Computed values

optB88-vdW predicts that tetragonal BiOBr (uniaxially strained by -0.75% along [100]) (remark: without LO-TO splitting) has a highest phonon wavenumber at q = 0 (without LO–TO splitting) of 433 cm-1. DFT-PBEsol gives cubic BaZrO3 (space group Pm-3m) (-2.4% uniaxial strain along [110], other dimensions held) an average nearest-neighbour interatomic distance of 2.240 Å, a shortest Zr–X distance (X in the first shell) of 2.070 Å and a longest center-to-vertex distance in the Zr coordination polyhedron of 2.095 Å. DFT-PBEsol predicts that Ga<sub>5</sub>AlN<sub>6</sub> (space group Cm, no. 8) (+0.8% equibiaxial strain in (010)) has a lattice parameter along the a axis of 10.58 Å, a length of lattice vector b of 3.153 Å, a unit-cell parameter c of 9.020 Å, a crystal density of 5.607 g/cc, an average nearest-neighbour interatomic distance of 1.934 Å and a shortest Al–X distance (X in the first shell) of 1.903 Å. PET-OMat-S (machine-learned potential) gives cubic ZrO<sub>2</sub> (space group Fm-3m, no. 225) an energy relative to the P21/c phase of 69.53 meV atom⁻¹. DFT-PBE gives Y<sub>3</sub>FeB<sub>7</sub> (space group Cmcm, no. 63) a lattice parameter along the a axis of 3.413 Å, a length of lattice vector b of 15.70 Å and a unit-cell parameter c of 9.297 Å. Experiment gives it a = 3.423, b = 15.859, c = 9.396 Å (diffraction, on the paper's own axes). PET-OMAD-S (machine-learned potential) predicts that Al<sub>7</sub>P<sub>2</sub>As<sub>5</sub> (space group R3m, no. 160) has a bulk modulus B of 72 GPa. DFT (LDA) gives wurtzite AlN (space group P63mc) (-0.8% biaxial strain in the (0001) plane) a cell volume per atom of 10.2 Å³ per atom. Experimentally, unstrained AlN (P63mc) has a volume of 10.43 Å³/atom (diffraction). DFT (r2SCAN) predicts that Ba2FeNbO6 (space group Fm-3m) has a largest single-site spin moment (m<sub>max</sub>) of 4.120 Bohr magnetons. PW91 gives KFeF3 (space group Pm-3m) (remark: not the ground state) a magnetization M of 0.00 μ_B/atom. DFT-PBEsol predicts that MgBr<sub>2</sub> (space group P4<sub>2</sub>/mnm, no. 136) (remark: without LO-TO splitting) has a highest phonon wavenumber at q = 0 (without LO–TO splitting) of 279 cm-1. DFT (r2SCAN) predicts that LaPrCl<sub>6</sub> (space group P-6, no. 174) (+1.6% equibiaxial strain in (0001)) has a magnetization M of 0.25 μ_B/atom. Stillinger-Weber (force field) predicts that Cd<sub>2</sub>SSe (space group P-4m2, no. 115) (uniaxially strained by +1% along [100]) has a lowest zone-center optical phonon frequency (negative if imaginary) of 117.2 cm-1. DFT-PBE predicts that Rb3Au3Sb2 (space group R-3m) (-1.5% uniaxial strain along [0001]) has a lattice parameter along the a axis of 6.704 Å, a unit-cell parameter c of 21.65 Å, a crystal density of 6.448 g/cc, an average nearest-neighbour interatomic distance of 3.070 Å, a shortest Sb–X distance (X in the first shell) of 2.679 Å and a longest center-to-vertex distance in the Sb coordination polyhedron of 2.679 Å. As measured, unstrained Rb3Au3Sb2 (R-3m) has a = 6.443, c = 21.69 Å (cell listed by Materials Cloud). DFT-PBEsol gives In<sub>3</sub>Li<sub>5</sub>O<sub>4</sub> (space group Pm, no. 6) a crystal density of 4.282 g/cc, an average nearest-neighbour interatomic distance of 1.910 Å, a lattice parameter along the a axis of 5.053 Å, a length of lattice vector b of 6.134 Å, a unit-cell parameter c of 6.040 Å and a β angle of the conventional unit cell of 113.4 deg. DFT-PBEsol predicts that 3R-CuInO<sub>2</sub> (remark: doubtful) has a hole conductivity effective mass (directional harmonic mean) of 3.155 mₑ. DFT (r2SCAN) predicts that cubic SrSnO<sub>3</sub> (space group Pm-3m, no. 221) (under 8 GPa) (remark: doubtful) has a hole conductivity effective mass (directional harmonic mean) of 0.991 mₑ. r2SCAN+rVV10 predicts that HfW2TiO8 (space group Cmmm) (+1% uniaxial strain along [001], other dimensions held) has a theoretical E<sub>g</sub> of 0.00 eV. PET-OMAD-S (machine-learned potential) gives C40 TaSi<sub>2</sub> (uniaxially strained by +1.5% along [1-100]) a cell volume per atom of 14.4 Å³ per atom. In the lab, unstrained TaSi2 (P6422) shows a volume of 14.47 Å³/atom (diffraction). GFN1-xTB (tight binding) predicts that a two-dimensional crystal of W<sub>2</sub>Se<sub>3</sub>S (-2% equibiaxial in-plane strain) has a lowest zone-center optical phonon frequency (negative if imaginary) of 95.49 cm-1. DFT-PBE gives YV6Sn6 (space group P6/mmm) a largest single-site spin moment (m<sub>max</sub>) of 0.000 Bohr magnetons. HSE06@PBE predicts that BN (space group P-6m2, no. 187) (+3% equibiaxial strain in (0001)) has a theoretical E<sub>g</sub>^dir of 5.603 eV. When BN (hexagonal (layered), P63/mmc) is measured, the smallest direct gap is 6.42 eV (film, 300 K, photocurrent excitation spectroscopy). DFT-PBE predicts that a two-dimensional crystal of MgSnS<sub>2</sub> has an average in-plane Young's modulus Y<sub>2D</sub> of 34.47 N/m. DFT-PBEsol gives Mg2AsO5 (space group Pnnm) (-3% uniaxial strain along [010]) a longest center-to-vertex distance in the As coordination polyhedron of 1.711 Å and a mean transverse normal strain of 0.790 %. GLLB-SC predicts that SnPt<sub>2</sub>S<sub>6</sub> (space group P-31m, no. 162) (+1% equibiaxial strain in (0001)) has an electron effective mass m* of 0.72 mₑ. CHGNet 0.3.0 (machine-learned potential) predicts that WN (space group P6<sub>3</sub>mc, no. 186) (under 8 GPa) (remark: without LO-TO splitting) has a highest phonon wavenumber at q = 0 (without LO–TO splitting) of 526 cm-1. Tersoff (force field) predicts that α-quartz SiO<sub>2</sub> (space group P3<sub>2</sub>21, no. 154) (+3.6% (0001) biaxial strain, out-of-plane dimension fixed) has a strain energy per atom of 18.05 meV atom⁻¹ and an average in-plane normal stress (+ tensile, − compressive) of 5.671 GPa. DFT (r2SCAN) predicts that HgMnTe2 (space group Cm) has an E<sub>form</sub> of -0.39 eV/atom. MACE-MPA-0 (machine-learned potential) gives Li2ClI (space group R-3m) an E<sub>form</sub> of -1.57 eV/atom. GW (G₀W₀@PBE) predicts that alpha-CsPbI<sub>3</sub> (space group Pm-3m, no. 221) has a theoretical E<sub>g</sub> of 2.17 eV. DFT-PBE gives C54 NbSi<sub>2</sub> a total DOS at the Fermi energy of 0.322 states/eV per atom. PET-OMat-S (machine-learned potential) gives orthorhombic AuTe2I (space group No. 51) (-1.2% biaxial strain in the (001) plane) a cell volume per atom of 31.8 Å³ per atom. Experimentally, unstrained AuTe2I (Pmma) has a volume of 30.24 Å³/atom (diffraction). DFT (LDA) gives P4NI (space group P3m1) (remark: without LO-TO splitting) a highest phonon wavenumber at q = 0 (without LO–TO splitting) of 564 cm-1.